Q: What does LDA+U give for MoGeO2 (space group C2/m) (on the lattice of MoSnO2)?
A: The net magnetization is 0.00 μB per atom.

Task: estimate the BEEF-vdW result for Mg3Zr2TiPd6 (space group Immm).
Answer: average DOS within approximately ±0.4 eV of the Fermi level 0.778 states/eV per atom

In the lab, Na2S (Fm-3m) shows a volume of 23.39 Å³/atom (diffraction).
Q: What does LDA give for antifluorite Na2S (space group Fm-3m)?
A: The cell volume per atom is 21.7 Å^3/atom.

Q: What does vdW-DF-cx give for TaPd2 (space group Immm) (-1.5% biaxial strain in the (100) plane)?
A: The average DOS within approximately ±0.2 eV of the Fermi level is 0.576 states/eV per atom, the average Fermi velocity is 5.055 10⁵ m/s, the E_strained − E_unstrained is 7.553 meV atom⁻¹ and the average in-plane stress (tensile positive) is -5.045 GPa.

Q: What does HISS+SOC give for Zn4STe3 (space group Amm2)?
A: The theoretical lowest direct band-gap energy E_dir is 1.484 eV.

Task: estimate the optB88-vdW result for Ag2SbS3 (space group Imm2).
Answer: cell volume per atom 23.8 Å^3/atom

Q: What does r²SCAN give for Co5Li (space group P4/mmm)?
A: The heat of formation is 0.08 eV atom⁻¹.

Task: estimate the GGA-PBEsol result for MgCd3Zn2Se6 (space group P3m1).
Answer: heat of formation -0.69 eV atom⁻¹

Task: estimate the PBEsol+DMFT result for Ti3Cu4 (space group I4/mmm) (+1% uniaxial strain along [001]).
Answer: largest long-lived d-shell local moment in the paramagnetic state 0.377 μB, maximum equal-time d-shell moment 1.699 μB and quasiparticle mass renormalization 1.332

Task: estimate the GGA-PBEsol result for Zr2N2Se (space group P-3m1).
Answer: heat of formation -1.73 eV atom⁻¹

Q: What does HSE12s+SOC give for BaPtZnIn (space group R3m)?
A: The average DOS within approximately ±0.2 eV of the Fermi level is 0.457 states/eV per atom and the average Fermi velocity is 5.228 10⁵ m/s.

Task: estimate the HSE result for BaSr2ZnTe4 (space group P2/m).
Answer: theoretical lowest direct band-gap energy E_dir 1.210 eV

Q: What does WC give for GaAlSb2 (space group R3m) (-1.2% biaxial strain in the (0001) plane)?
A: The E_strained − E_unstrained is 3.426 meV atom⁻¹ and the average in-plane stress (tensile positive) is -1.478 GPa.

Task: estimate the r²SCAN result for Au2Ga (space group P63/mmc).
Answer: softest optical mode frequency at q = 0 (negative if unstable) 52.76 cm⁻¹

Task: estimate the PET-OMAD-S (machine-learned potential) result for Ba4PBiO (space group I4mm).
Answer: G_VRH 13.88 GPa, Young's modulus (Voigt–Reuss–Hill average) 36.68 GPa, c11 47.22 GPa, c12 34.76 GPa, c13 20.06 GPa and c33 64.20 GPa

Task: estimate the GGA-PBEsol result for YHfZr2N (space group P4/mmm) (remark: without LO-TO splitting).
Answer: top zone-centre optical mode 470 cm⁻¹

Task: estimate the HSE06+D3 result for AgBS2 (space group C2/c) (-1% biaxial strain in the (001) plane).
Answer: cell volume per atom 19.5 Å^3/atom

Q: What does rVV10 give for Bi4SeTe5 (space group R-3m) (+1.6% uniaxial strain along [1-100], other dimensions held)?
A: The E_strained − E_unstrained is 1.900 meV atom⁻¹ and the uniaxial stress σ (positive in tension) is 1.069 GPa.

Task: estimate the GGA-PBEsol result for CuAlBr4 (space group I-4) (remark: without LO-TO splitting).
Answer: top zone-centre optical mode 379 cm⁻¹

Task: estimate the GGA-PBEsol result for RbNaPtF6 (space group P312).
Answer: G_VRH 8.91 GPa, Young's modulus (Voigt–Reuss–Hill average) 23.56 GPa, c11 36.28 GPa, c12 19.56 GPa and c13 16.14 GPa

Q: What does N12 give for BaHBr2 (space group P2/m) (remark: doubtful)?
A: The electron effective mass is 0.56 mₑ.

Q: What does r²SCAN give for Rb2TeO4 (space group I4/mmm)?
A: The heat of formation is -1.55 eV atom⁻¹.

Q: What does HSE give for Pd9AlIn2 (space group Immm) (+1.6% biaxial strain in the (001) plane)?
A: The average DOS within approximately ±0.4 eV of the Fermi level is 0.286 states/eV per atom, the E_strained − E_unstrained is 3.948 meV atom⁻¹ and the average in-plane stress (tensile positive) is 2.250 GPa.

Task: estimate the GGA-PBEsol result for Zn8S3SeTe4 (space group P3m1).
Answer: theoretical bandgap 0.29 eV

Task: estimate the r²SCAN result for V2S3Se (space group Pm) (remark: doubtful: it includes the strain energy of another functional's geometry).
Answer: heat of formation -0.98 eV atom⁻¹

Q: What does GGA-PBEsol give for YSbV2O8 (space group I-4m2)?
A: The hole effective mass (harmonic mean over directions) is 1.479 mₑ.

Q: What does MACE-MPA-0 (machine-learned potential) give for Sc4S (space group R-3m) (at 1 GPa)?
A: The cell volume per atom is 22.2 Å^3/atom.

Task: estimate the GGA-PBEsol result for stannite-type Cu2HgSnTe4.
Answer: softest optical mode frequency at q = 0 (negative if unstable) 36.15 cm⁻¹

Task: estimate the PBEsol+DMFT result for CrAg3S4 (space group P-43m).
Answer: largest long-lived d-shell local moment in the paramagnetic state 1.462 μB, maximum equal-time d-shell moment 2.284 μB and quasiparticle mass renormalization 2.266

Q: What does GGA-PBEsol give for NaClF2 (space group R-3m)?
A: The softest optical mode frequency at q = 0 (negative if unstable) is 136.1 cm⁻¹, the direction-averaged optical dielectric constant is 2.279, the static refractive index n(0) averaged over directions is 1.510 and the birefringence (n_e − n_o) is 0.338.

Measurements on Ge2N2O (Cmc21) find a volume of 13.68 Å³/atom (diffraction).
Q: What does MACE-MPA-0 (machine-learned potential) give for Ge2N2O (space group Cmc2_1)?
A: The cell volume per atom is 14.2 Å^3/atom.

Q: What does r²SCAN give for K3Na3Sb2AsH3 (space group R3)?
A: The hole effective mass (harmonic mean over directions) is 0.778 mₑ, the max. Γ phonon freq. (computed cell) is 2009 cm⁻¹ and the ΔE_mix vs. P3m1 KNaSbH and P3m1 KNaAsH is 2.234 meV atom⁻¹.